Simulation summary

When orthorhombic ScTiNi (Pnma, no. 62) is calculated with r2SCAN, the shear elastic modulus is 43.0 GPa, the E is 114 GPa, the Poisson's coefficient ν is 0.33, the crystal density is 5.01 g cm⁻³, the K is 113 GPa and the universal anisotropy is 0.50. When tetragonal strontium yttrium tantalate (I4/m, no. 87) is calculated with r2SCAN, the average Sr Bader charge is 1.63 e, the average Y Bader charge is 2.21 e, the average Ta Bader charge is 3.01 e and the average O Bader charge is -1.41 e. When monoclinic Pu(SO$_{4}$)(TeO$_{3}$) (P2$_{1}$/c, no. 14) is calculated with r²SCAN+rVV10, the energy above hull (E$_{hull}$) is 0.0 meV atom⁻¹, the crystal binding energy relative to isolated atoms is 4.97 eV per atom, the crystal density is 6.59 g cm⁻³ and the spin-orbit-corrected formation energy per atom is -2.055 eV per atom. When triclinic C$_{16}$H$_{16}$BrNO$_{3}$ (P$\bar{1}$, no. 2) is calculated with r²SCAN+rVV10, the average C Bader charge is 0.24 e, the average H Bader charge is 0.06 e, the average O Bader charge is -1.16 e, the average N Bader charge is -1.30 e and the average Br Bader charge is -0.11 e. When Fe2Pd3Pt2 (Cmmm) is calculated with HSE06, the calculated electronic band gap is 0.00 eV. When monoclinic MnIr$_{2}$ (Cm, no. 8) is calculated with r2SCAN, the calculated electronic band gap is 0.00 eV. When monoclinic C$_{5}$H$_{9}$ClN$_{6}$O$_{2}$ (P2$_{1}$, no. 4) is calculated with r²SCAN+rVV10, the mean atomic volume is 10.0 A^3/atom. In the lab, it shows a volume of 10.44 Å³/atom (173 K, diffraction). When Ir-193 Moessbauer spectrometry of trigonal Ti$_{4}$Ir$_{2}$Cu$_{3}$ (P$\bar{3}$m1, no. 164) is calculated with r2SCAN, the Ir IS vs. Ir metal is 2.41 mm/s.